eta-carbide-type Ti4Ni2O | BLYP | ΔHf: -1.09 eV per atom
β-CdP2 (space group P43212) | r2SCAN+D3 | ΔHf: -0.18 eV per atom
CsDyZnTe3 (space group Cmcm) | rev-vdW-DF2 | ΔHf: -1.11 eV per atom
antifluorite Li2O | HSEsol | ΔHf: -1.93 eV per atom; vs observed: formation enthalpy -598 kJ/mol (298 K, Kubaschewski thermochemical tables)